DFT results

- beta-cristobalite O2Si in I-42d: N12 (remark: without LO-TO splitting) top zone-centre optical mode 1190 cm⁻¹ [expt.: O2Si (P42/mnm): highest zone-centre phonon = 966.2 cm⁻¹ (Raman)]
- rhombohedral Pt3Y2Zn in R-3m, lattice fixed to that of Y2ZnNi3: r²SCAN (remark: without LO-TO splitting) top zone-centre optical mode 326 cm⁻¹
- tetragonal GeMg2SiSr2 in P4mm: HSE (remark: without LO-TO splitting) top zone-centre optical mode 299 cm⁻¹
- rhombohedral F6PbRu in R-3: SevenNet-0 (machine-learned potential) (remark: without LO-TO splitting) top zone-centre optical mode 533 cm⁻¹
- orthorhombic Al5Ti3 in Pmmm: r²SCAN (remark: without LO-TO splitting) top zone-centre optical mode 363 cm⁻¹
- tetragonal Co2Mo2NiPt in P4/mmm: HSE (remark: without LO-TO splitting) top zone-centre optical mode 312 cm⁻¹
- tetragonal Al2Sc3Zn in P4/mmm: GGA-PBEsol (remark: without LO-TO splitting) top zone-centre optical mode 288 cm⁻¹
- tetragonal In2TaTi3 in P4/mmm, pressure: 7.5 GPa: r²SCAN (remark: without LO-TO splitting) top zone-centre optical mode 268 cm⁻¹
- hexagonal Hf2S in P63/mmc, (10-10) biaxial strain, ε = -1.2%: GGA-PBEsol (remark: without LO-TO splitting) top zone-centre optical mode 336 cm⁻¹
- tetragonal LaMo5 in P4/mmm: HSE (remark: without LO-TO splitting) top zone-centre optical mode 262 cm⁻¹
- tetragonal GaHf2Sb3 in P-4m2: GGA-PBEsol (remark: without LO-TO splitting) top zone-centre optical mode 202 cm⁻¹
- TeSe3O in P1, +2% biaxial strain in the (010) plane, other dimensions held: MACE-MPA-0 (machine-learned potential) (remark: without LO-TO splitting) top zone-centre optical mode 541 cm⁻¹
- monoclinic Cd3S3TeZn in Pm, (010) biaxial strain, ε = -1%: r²SCAN (remark: without LO-TO splitting) top zone-centre optical mode 302 cm⁻¹
- trigonal HfSeTe in P3m1, pressure: 1.5 GPa: optB88-vdW (remark: without LO-TO splitting) top zone-centre optical mode 195 cm⁻¹
- trigonal Al3InP2Sb2 in P3m1, ε = +1.5% along [1-100], all other strain components zero: r²SCAN (remark: without LO-TO splitting) top zone-centre optical mode 431 cm⁻¹
- scheelite SrWO4 in I41/a, +1.5% uniaxial strain along [110]: r²SCAN (remark: without LO-TO splitting) top zone-centre optical mode 931 cm⁻¹ [expt.: unstrained SrWO4 (I41/a): highest zone-centre phonon = 921 cm⁻¹ (room-temperature Raman scattering)]